N6Sc8Zr in R-3, at 1.5 GPa by DFT-PBEsol → density of states within about 0.4 eV of the Fermi energy 0.357 states/eV per atom
NbHfPt2Se8 in C2/m, on the lattice of NbHfPt2S8 by HSEsol → density of states within about 0.4 eV of the Fermi energy 0.211 states/eV per atom
C3Ge3Si8Sn2 in Pm, at 3 GPa by DFT-PBEsol → density of states within about 0.4 eV of the Fermi energy 0.148 states/eV per atom
Fe11Si5 in Pm-3m by HISS → density of states within about 0.4 eV of the Fermi energy 0.277 states/eV per atom, spin polarization ratio near the Fermi energy -22.56 %, highest spin moment of any atom 3.224 μ_B
Ca4Cu5In2Zn in Amm2 by r2SCAN+D3(BJ) → density of states within about 0.4 eV of the Fermi energy 0.428 states/eV per atom
Ti4Ga2Sn5Ge in Cm by DFT-r2SCAN → density of states within about 0.4 eV of the Fermi energy 0.410 states/eV per atom
CHf2Mn2Si2 in I4/mmm, spins ferromagnetic by r2SCAN+SOC → density of states within about 0.4 eV of the Fermi energy 0.500 states/eV per atom, highest spin moment of any atom 1.194 μ_B, maximum magnitude of the site-projected orbital moment 0.018 μ_B
Mo2Re2S3Te5 in P3m1 by DFT-HSE06 → density of states within about 0.4 eV of the Fermi energy 0.223 states/eV per atom, spin polarization ratio near the Fermi energy 47.50 %, highest spin moment of any atom 0.847 μ_B
Fe6Ge6Hf in P6/mmm, -1.6% biaxial strain in the (10-10) plane by BLYP → density of states within about 0.4 eV of the Fermi energy 0.975 states/eV per atom, spin polarization ratio near the Fermi energy -37.53 %, highest spin moment of any atom 1.442 μ_B; vs observed: unstrained Fe6Ge6Hf (P6/mmm): ordered moment = 1.9 μB (for Fe, powder neutron diffraction at low temperature)
Al5Co6Ga in Cmmm, +0.5% biaxial strain in the (001) plane by DFT-PBEsol → density of states within about 0.4 eV of the Fermi energy 0.522 states/eV per atom, ΔE vs. the undeformed cell 0.604 meV per atom, direction-averaged in-plane stress σip (positive for tension) 1.582 GPa
CuMgO2 in Cmme by LAK → density of states within about 0.4 eV of the Fermi energy 0.278 states/eV per atom
S7TaTeW3 in P3m1 by DFT (LDA) → density of states within about 0.4 eV of the Fermi energy 0.208 states/eV per atom
Au9InSn2 in P-6m2, +3% biaxial strain in the (0001) plane by TPSS → density of states within about 0.4 eV of the Fermi energy 0.357 states/eV per atom
AsCu2PZr8 in P4/m by OFR2 → density of states within about 0.4 eV of the Fermi energy 0.897 states/eV per atom
Mg2Mo3O8 in C2/m by OFR2 → density of states within about 0.4 eV of the Fermi energy 0.299 states/eV per atom
GeLaMn in Pmmn, spins 90° spiral by DFT-HSE06 → density of states within about 0.4 eV of the Fermi energy 0.427 states/eV per atom, highest spin moment of any atom 3.857 μ_B; vs observed: GeLaMn (P4/nmm): ordered moment = 2.41 μB (for Mn, 280 K, neutron powder diffraction)
Co2Ti5 in C2/c, at 5 GPa by DFT-HSE06 (remark: doubtful: the cell's symmetry or starting geometry may have kept it from a lower structure) → density of states within about 0.4 eV of the Fermi energy 0.465 states/eV per atom
Nb2O9Pb3Zr in P-3m1 by GAM → density of states within about 0.4 eV of the Fermi energy 0.360 states/eV per atom
Fe2Pb3Rh8SnZn2 in I4/mmm, +0.8% uniaxial strain along [001] by HSE12s (remark: doubtful: the run may have ended in a false, metastable or unconverged electronic or spin state) → density of states within about 0.4 eV of the Fermi energy 0.294 states/eV per atom, spin polarization ratio near the Fermi energy -28.04 %, highest spin moment of any atom 3.812 μ_B
Sc8AsP3Sb4 in I4/mmm by DFT-PBEsol → density of states within about 0.4 eV of the Fermi energy 0.171 states/eV per atom
NbReS8TaZr in Cm by optB88-vdW → density of states within about 0.4 eV of the Fermi energy 0.352 states/eV per atom
Zr2TiPt4Si4 in Immm by DFT-PBEsol → density of states within about 0.4 eV of the Fermi energy 0.397 states/eV per atom
VWMo2Se8 in Imm2 by GFN1-xTB (tight binding) (remark: doubtful: it relaxed to a cell whose proportions differ from the given one's by over 8%) → density of states within about 0.4 eV of the Fermi energy 0.469 states/eV per atom
Fe8MnPt3 in Pmmm by DFT-r2SCAN (remark: not the ground state; doubtful: it relaxed to a cell whose proportions differ from the given one's by over 8%) → density of states within about 0.4 eV of the Fermi energy 0.601 states/eV per atom, spin polarization ratio near the Fermi energy -55.54 %, Hill-averaged shear modulus GH 52.42 GPa, Young's modulus (Voigt–Reuss–Hill average) 143.0 GPa, highest spin moment of any atom 3.874 μ_B, Poisson's ratio from the Hill-averaged bulk and shear moduli 0.364